{"compound": "MgCdPb2O4", "space_group": "I4mm", "method": "r2SCAN meta-GGA", "remark": "doubtful: it includes the strain energy of another functional's geometry", "energy of mixing from CdPbO2 and MgPbO2 in the P4mm structure [meV/atom]": 43.26}
{"compound": "Hf5C2N3", "space_group": "#12", "system": "neutral vacancy on the C sublattice (V_C), 30 atoms/cell", "method": "GGA-PBEsol", "density of states within about 0.4 eV of the Fermi level [states/eV per atom]": 0.256}
{"compound": "MnFe3", "space_group": "#65", "system": "(010) slab, film thickness 3.9 Å", "method": "optB88-vdW", "remark": "doubtful", "net moment [μB/atom]": 1.66}
{"compound": "ordered InGa0.5Al0.5O3", "space_group": "#148", "method": "GGA-PBEsol", "volume [Å³/atom]": 10.5}
{"compound": "Cd2PCl", "space_group": "#156", "system": "(11-20) slab, film thickness 4.3 Å", "method": "r2SCAN meta-GGA", "mean distance to the nearest neighbour [Å]": 2.469, "distance between the film's outermost nuclei [Å]": 3.136, "shortest distance between two atoms [Å]": 2.423}
{"compound": "MnFeB2", "space_group": "#31", "method": "GGA-PBEsol", "lattice constant a [Å]": 2.955, "lattice constant b [Å]": 5.313, "lattice constant c [Å]": 4.028, "density [g/cm³]": 6.953, "mean distance to the nearest neighbour [Å]": 1.961, "shortest distance between two atoms [Å]": 1.797}
{"compound": "WSeTe", "space_group": "#186", "system": "nanosheet, 4 monolayers", "method": "r²SCAN+D3(BJ)", "remark": "doubtful", "electron affinity [eV]": 5.49}
{"compound": "In2Al5", "space_group": "#166", "method": "MACE-MPA-0 (machine-learned potential)", "volume [Å³/atom]": 19.6}
{"compound": "hcp lanthanum metal", "space_group": "#194", "system": "(0001) slab, film thickness 6.0 Å", "method": "r²SCAN+D3(BJ)", "work function [eV]": 3.28, "experiment": "La (A3 (hexagonal), P63/mmc): work function 3.3 eV (thermionic emission)"}
{"compound": "ordered Ge0.5Si0.5SSe", "space_group": "#5", "system": "neutral vacancy on the Si sublattice (V_Si), 30-atom supercell, elemental reference states", "method": "PET-OMAD-S (machine-learned potential)", "defect formation energy [eV]": 3.32}
{"compound": "BaHfAl4", "space_group": "#216", "system": "Hf-site Ti (Ti_Hf), 1 out of 4", "method": "GGA-PBE", "remark": "doubtful", "substitution energy [eV]": 0.21}
{"compound": "Ga2AlAsSb2", "space_group": "#36", "method": "GGA-PBEsol", "lattice constant a [Å]": 4.220, "lattice constant b [Å]": 21.91, "lattice constant c [Å]": 6.940}
{"compound": "ordered Al0.5Ga0.5Te0.5Se0.5", "space_group": "#6", "method": "PBE+D3(BJ)", "density [g/cm³]": 4.625, "mean distance to the nearest neighbour [Å]": 2.515, "mean distance from Al to its 4 nearest neighbours [Å]": 2.532, "mean distance from Ga to its 4 nearest neighbours [Å]": 2.584}
{"compound": "MgTe", "space_group": "F-43m", "system": "(110) surface, 20.7 Å film", "method": "DFT-LDA", "electron affinity [eV]": 3.75}
{"compound": "vacancy-ordered double perovskite rubidium chloroplatinate", "system": "Rb-site Cs (Cs_Rb), 1 out of 8", "method": "GGA-PBEsol", "remark": "doubtful", "substitution energy [eV]": -0.14}
{"compound": "Ta2WPtSi2Ge2", "space_group": "Pm", "method": "PET-OMat-S (machine-learned potential)", "shear modulus (Hill average) [GPa]": 34.35, "Young's modulus (Hill average) [GPa]": 96.00, "highest zone-centre vibration of the computed cell [cm⁻¹]": 400.2}
{"compound": "SnGeSi4", "space_group": "#44", "system": "(010) slab, H-terminated 6.0 Å slab", "method": "GGA-PBEsol", "electron affinity [eV]": 3.55}
{"compound": "scotlandite (lead sulphite)", "system": "(010) slab, film thickness 8.0 Å", "method": "HSE06@PBE", "calculated band gap [eV]": 3.72}
{"compound": "stishovite (silicon(IV) oxide)", "system": "(110) slab, film thickness 11.8 Å", "method": "GGA-PBEsol", "electron affinity [eV]": 4.11, "experiment": "SiO2 (phase not stated): electron affinity 0.9 eV"}
{"compound": "ZrPtSi2", "space_group": "#31", "method": "GGA-PBE", "lowest optical phonon at the zone centre (negative if imaginary) [cm⁻¹]": 78.88}
{"compound": "Al5GaP3As3", "space_group": "#8", "method": "GGA-PBEsol", "energy of formation [eV/atom]": -0.47}
{"compound": "Cu2NI", "space_group": "#5", "method": "GGA-PBEsol", "energy of formation [eV/atom]": 0.28}
{"compound": "chalcopyrite cadmium germanium diarsenide", "space_group": "#122", "method": "r2SCAN meta-GGA", "lattice constant a [Å]": 5.984, "lattice constant c [Å]": 11.31, "experiment": "a = 5.945, c = 11.215 Å (tetragonal chalcopyrite, high-resolution XRD)"}
{"compound": "MoSn2S6", "space_group": "R-3", "system": "sheet, 2 layers", "method": "DFT-LDA", "remark": "doubtful: the cells may differ in a second way, such as a distortion that only some of them made, so their differences needn't come from the stated change", "work function [eV]": 5.98}